DFT results

tetragonal Mg2SSe (space group P-4m2, No. 115), under uniaxial strain of +0.5% in the [110] direction by CHGNet 0.3.0 (machine-learned potential) -> cell volume per atom 25.1 A^3/atom
Pb4Te3Se, isolated sheet by HSEsol -> calculated energy gap 1.64 eV
rutile cobalt(II) fluoride, -1.6% isotropic strain within the (001) plane by LDA (remark: without LO-TO splitting) -> ω_max(Γ) 490 1/cm
tetragonal La3ScAl2O9 (lanthanum scandium aluminum oxide) (space group P4/mmm, No. 123) by PET-OMat-S (machine-learned potential) (remark: without LO-TO splitting) -> ω_max(Γ) 748 1/cm
tetragonal intermetallic ZrTaCu2 (space group P4mm, No. 99) by PBE -> calculated energy gap 0.00 eV
trigonal WMoSe3Te (space group P3m1, No. 156), -2.4% [0001] uniaxial strain, lateral dimensions fixed by PBE+D3(BJ) -> calculated lowest direct bandgap 1.293 eV
orthorhombic Pb2ZrSnO6 (lead zirconium tin oxide) (space group Pmm2, No. 25) by PBEsol -> cell volume per atom 14.1 A^3/atom
AgCd (space group Pm-3m) by PET-MAD-S 1.6 (machine-learned potential) -> cell volume per atom 18.8 A^3/atom [observed: volume 18.46 Å³/atom (diffraction)]
monoclinic TaNbAsP (space group Cm, No. 8), -1.5% isotropic strain within the (010) plane by PBE -> density of states within about 0.2 eV of the Fermi energy 0.155 states/eV per atom, E_strain 6.453 meV/atom, half-trace of the in-plane stress tensor (compression negative) -4.059 GPa
monoclinic intermetallic Co2PdFe (space group P21/m, No. 11), -2.25% isotropic strain within the (001) plane by PBEsol -> a-axis lattice constant 5.042 angstrom, b-axis length 2.535 angstrom, lattice parameter c 7.708 angstrom, volumetric mass density 9.981 g cm⁻³, average nearest-neighbor distance 2.458 angstrom, smallest first-neighbour distance of iron 2.456 angstrom
Ag2Mn2AsSb (space group P4mm) by PBEsol -> E_form 0.16 eV/atom
rhombohedral SnSi4C5 (space group R3m, No. 160) by GFN1-xTB (tight binding) -> electron band mass 0.66 mₑ